| Compound | Space group | System | Functional | Remark | Result | measured |
|---|---|---|---|---|---|---|
| monoclinic ordered PdGe0.25Si0.75 | Pm | under biaxial strain of +1.2% in the (001) plane | PBE | - | electronic density of states near the Fermi level (within about 0.2 eV) 0.250 states/eV per atom; elastic strain energy 2.495 meV/atom; mean in-plane normal stress in the tension-positive convention 2.216 GPa | - |
| monoclinic In2GaAlS5O | Cm | - | SevenNet-l3i5 (machine-learned potential) | without LO-TO splitting | maximum zone-center phonon frequency (no LO-TO splitting) 464 cm^-1 | - |
| hcp Rh | P63/mmc | -0.5% uniaxial strain along [0001] | r2SCAN | - | V/N 13.8 Å3/atom | unstrained Rh (Fm-3m): volume = 13.75 Å³/atom (diffraction) |
| cubic MnSi | F-43m | - | PBEsol | - | formation energy 0.84 eV per atom | MnSi (P213): formation enthalpy = -60.7 kJ/mol (298 K) |
| monoclinic TiGe2O6 | C2 | +3% [001] uniaxial strain | PBEsol | - | V/N 15.6 Å3/atom | - |
| LuYO3 | P3m1 | - | WC | - | computed min. direct gap 4.309 eV | - |
| trigonal WSeTe | P3m1 | under biaxial strain of -1.2% in the (0001) plane | LDA | - | computed min. direct gap 0.511 eV | - |
| orthorhombic MgCu2O3 | Cmc2_1 | - | PBE | - | magnetic moment per atom 0.28 μB/atom | - |
| PdCuSnBi | P3m1 | - | PBEsol | - | formation energy -0.21 eV per atom | - |
| moganite (SiO2) | - | - | PBEsol | - | V/N 13.0 Å3/atom | volume = 12.67 Å³/atom (298 K, diffraction) |
| rhombohedral Co3NiSi4 | R3 | -1.2% [0001] uniaxial strain | GFN1-xTB (tight binding) | - | elastic strain energy 0.736 meV/atom; applied uniaxial stress (σ > 0 for tension) -1.611 GPa | - |
| CdHgCl2Br2 | P21/m | -0.8% uniaxial strain along [010] | PBE+D3(BJ) | - | d_max from Cd to its first coordination shell 2.787 Å; mean lateral strain ε_lat 0.277 % | - |
| monoclinic Li7VAs4 | C2/c | - | PBE | - | V/N 18.0 Å3/atom | - |
| orthorhombic Pb3SnTi2O9 | Cmmm | under 3 GPa pressure | r2SCAN | - | d_max from Sn to its first coordination shell 2.046 Å; volumetric change -1.612 % | - |
| monoclinic Au3Ag3Sn2 | Pm | - | SCAN | doubtful | electronic density of states near the Fermi level (within about 0.2 eV) 0.302 states/eV per atom | - |
| orthorhombic ordered Zr0.5Hf0.5Si | Pmmm | - | PBE | - | ρ 7.525 g/cm^3; average nearest-neighbor distance 2.733 Å; a-axis length 3.819 Å; b-axis length 3.912 Å; lattice parameter c 4.813 Å; avg. NN distance at the Hf site (12 neighbors) 2.969 Å | - |